First-principles data

GFN1-xTB (tight binding) gives C2Ge5Si5 (space group P3m1) an elastic constant C44 of 22.49 GPa, a Poisson's ratio (Hill average) of 0.391, a longitudinal speed of sound in a polycrystal of 5.611 km/s, a transverse speed of sound in a polycrystal of 2.371 km/s and an elastic Debye temperature of 297.4 K. vdW-DF-cx predicts that CdRbSb (space group P4/nmm) has an elastic constant C44 of 9.40 GPa, a Poisson's ratio (Hill average) of 0.274, a longitudinal speed of sound in a polycrystal of 2.859 km/s, a transverse speed of sound in a polycrystal of 1.595 km/s and an elastic Debye temperature of 163.7 K. MACE-MPA-0 (machine-learned potential) gives Al₄CuRh (space group P4/mmm) an elastic constant C44 of 48.81 GPa. DFT-PBEsol predicts that AlGaIn₂Se₆ (space group P6̄m2) (remark: doubtful) has an elastic constant C44 of 29.60 GPa, a Poisson's ratio (Hill average) of 0.362, a longitudinal speed of sound in a polycrystal of 4.080 km/s, a transverse speed of sound in a polycrystal of 1.899 km/s and an elastic Debye temperature of 219.8 K. MACE-MPA-0 (machine-learned potential) gives Mg₃SeTe₂ (space group P3̄m1) an elastic constant C44 of 27.35 GPa. MACE-MPA-0 (machine-learned potential) gives Al₂GaScO₆ (space group R3) an elastic constant C44 of 90.37 GPa, a Poisson's ratio (Hill average) of 0.288, a longitudinal speed of sound in a polycrystal of 8.597 km/s, a transverse speed of sound in a polycrystal of 4.687 km/s and an elastic Debye temperature of 727.4 K. MACE-MPA-0 (machine-learned potential) gives GaTiLa₂O₆ (space group P4/mmm) an elastic constant C44 of 81.96 GPa. GFN1-xTB (tight binding) gives B₂NP (space group P6̄m2) (remark: doubtful: it relaxed to a cell whose proportions differ from the given one's by over 8%) an elastic constant C44 of 3.61 GPa and a Poisson's ratio (Hill average) of 0.430. DFT-PBEsol gives Al₂NP (space group R3m) an elastic constant C44 of 48.50 GPa, a Poisson's ratio (Hill average) of 0.297, a Vickers hardness (empirical estimate) of 8.058 GPa, a longitudinal speed of sound in a polycrystal of 8.201 km/s, a transverse speed of sound in a polycrystal of 4.406 km/s and an elastic Debye temperature of 594.7 K. DFT-r2SCAN predicts that SnZnAc₂ (space group Fm3̄m) has an elastic constant C44 of 25.61 GPa, a Poisson's ratio (Hill average) of 0.328, a longitudinal speed of sound in a polycrystal of 2.949 km/s, a transverse speed of sound in a polycrystal of 1.491 km/s and an elastic Debye temperature of 156.1 K. DFT-PBE gives rhombohedral As an elastic constant C44 of 30.69 GPa and a highest zone-centre vibration of the computed cell of 245.4 cm⁻¹. As measured, it has a C44 of 22.5 GPa (trigonal, single crystal, 298 K). DFT-PBEsol predicts that ordered Hg₀.₅Zn₀.₅Se (space group P3m1) (remark: doubtful) has an elastic constant C44 of 16.69 GPa, a Poisson's ratio (Hill average) of 0.352, a longitudinal speed of sound in a polycrystal of 3.409 km/s, a transverse speed of sound in a polycrystal of 1.627 km/s and an elastic Debye temperature of 184.9 K. GFN1-xTB (tight binding) predicts that ordered GaP₀.₅As₀.₅ (space group P3m1) (keeping the In₂PAs lattice) has an elastic constant C44 of 23.50 GPa, a Poisson's ratio (Hill average) of 0.142, a longitudinal speed of sound in a polycrystal of 4.093 km/s, a transverse speed of sound in a polycrystal of 2.644 km/s and an elastic Debye temperature of 287.1 K. DFT-PBE predicts that Lu2ZnS4 (space group Fd-3m) (on the lattice of Lu2CdS4) has an elastic constant C44 of 33.43 GPa, a Poisson's ratio (Hill average) of 0.241, a longitudinal speed of sound in a polycrystal of 4.129 km/s, a transverse speed of sound in a polycrystal of 2.411 km/s and an elastic Debye temperature of 274.1 K. PET-OMat-S (machine-learned potential) predicts that TiSiC₂ (space group P6₃mc) has an elastic constant C44 of 42.18 GPa, a Poisson's ratio (Hill average) of 0.310, a longitudinal speed of sound in a polycrystal of 8.869 km/s, a transverse speed of sound in a polycrystal of 4.654 km/s and an elastic Debye temperature of 678.4 K. PET-OMAD-S (machine-learned potential) predicts that CdRuPBi (space group R3m) has an elastic constant C44 of 15.02 GPa, a Poisson's ratio (Hill average) of 0.417, a longitudinal speed of sound in a polycrystal of 3.149 km/s, a transverse speed of sound in a polycrystal of 1.189 km/s and an elastic Debye temperature of 145.4 K. DFT-PBEsol predicts that Pd (space group Fm-3m) has an elastic constant C44 of 77.15 GPa. Experimentally, it has a C44 of 71.7 GPa (fcc, 298 K). PET-OMat-S (machine-learned potential) predicts that Sn₄Ni₃Ru (space group R3) has an elastic constant C44 of 37.85 GPa. PET-OMAD-S (machine-learned potential) predicts that Ga₆P₃As₂Sb (space group P3m1) has an elastic constant C44 of 30.43 GPa, a Poisson's ratio (Hill average) of 0.271, a Vickers hardness (empirical estimate) of 5.383 GPa, a longitudinal speed of sound in a polycrystal of 4.823 km/s, a transverse speed of sound in a polycrystal of 2.705 km/s and an elastic Debye temperature of 318.7 K. rigid-ion Morse (force field) predicts that α-quartz GeO₂ (space group P3₂21) has an elastic constant C44 of 19.82 GPa, a Poisson's ratio (Hill average) of -0.124, a longitudinal speed of sound in a polycrystal of 3.331 km/s, a transverse speed of sound in a polycrystal of 2.482 km/s and an elastic Debye temperature of 311.3 K. In experiments on GeO2 (P3221), the C44 is 37 GPa (single crystal, Brillouin scattering), the longitudinal speed of sound is 4.1 km/s (α-quartz, polycrystal) and the transverse speed of sound is 2.55 km/s (α-quartz, polycrystal). In experiments on GeO2 (amorphous), the Poisson's ratio is 0.21 and the Debye temperature is 309 K (low-temperature limit). PET-OMat-S (machine-learned potential) gives InSc₃YN₅ (space group R3m) an elastic constant C44 of 97.84 GPa. PET-OMat-S (machine-learned potential) gives RuNiSi4 (space group R-3m) an elastic constant C44 of 36.80 GPa. PET-MAD-S 1.6+D3(BJ) (machine-learned potential) gives wurtzite HgTe (keeping the CdTe lattice) an elastic constant C44 of 10.17 GPa, a Poisson's ratio (Hill average) of 0.367, a longitudinal speed of sound in a polycrystal of 2.799 km/s, a transverse speed of sound in a polycrystal of 1.282 km/s and an elastic Debye temperature of 132.0 K. Experimentally, unstrained HgTe (F-43m) has a Poisson's ratio of 0.344 (isotropic average of measured elastic constants) and a longitudinal speed of sound of 2.76 km/s (298 K). Experimentally, unstrained HgTe (cubic, F-43m) has a Debye temperature of 143 K. MACE-MPA-0 (machine-learned potential) predicts that Li₆CS (space group P6̄m2) has an elastic constant C44 of 22.22 GPa, a Poisson's ratio (Hill average) of 0.312, a longitudinal speed of sound in a polycrystal of 6.904 km/s, a transverse speed of sound in a polycrystal of 3.607 km/s and an elastic Debye temperature of 524.0 K.